Computed values

When LaPt4In (Cmmm) is calculated with AM05, the calculated band gap is 0.00 eV.
We ran DFT-PBEsol on Al5NAs2Bi2 (R3m, no. 160) and found that its calculated band gap is 0.00 eV.
We ran DFT-HSE06 on Sn5CdTe6 (C2/m, no. 12) and found that its calculated band gap is 0.00 eV.
We ran TPSS on BaCoZnAl (R3m) and found that its calculated band gap is 0.00 eV.
When BaCuSb (P6_3/mmc, no. 194) (+1.5% biaxial strain in the (10-10) plane, other dimensions held) is calculated with DFT-HSE06 (remark: doubtful: the gap is so narrow that the bands may be crossed or inverted), the calculated band gap is 0.14 eV.
When Ag2HgSiSe4 (Pmn2_1, no. 31) is calculated with WC, the calculated band gap is 0.00 eV.
Measurements on AgBiOSe (P4/nmm) find a band gap of 0.95 eV (powder, diffuse reflectance). When AgBiOSe (P4/nmm, no. 129) is calculated with DFT (LDA), the calculated band gap is 0.16 eV.
We ran vdW-DF2 on V5S4 (I4/m, no. 87) (+1% uniaxial strain along [001]) and found that its calculated band gap is 0.00 eV.